Simulation summary

FeSi-type AuBe by PET-OMat-S (machine-learned potential) => volume 13.0 Å³ per atom; vs measured: volume = 12.71 Å³/atom (diffraction)
cubic palladium diselenide, biaxial ε$_∥$ = -1%, (111) plane by PBE => volume 20.4 Å³ per atom; vs measured: unstrained PdSe2 (Pbca): volume = 21.20 Å³/atom (diffraction)
Cd3HgSe3Te (space group P3m1) by PBEsol => volume 29.8 Å³ per atom
Zn$_2$CdO$_3$ (space group Cmc2$_1$), biaxial ε$_∥$ = +2%, (001) plane by PBE => volume 13.9 Å³ per atom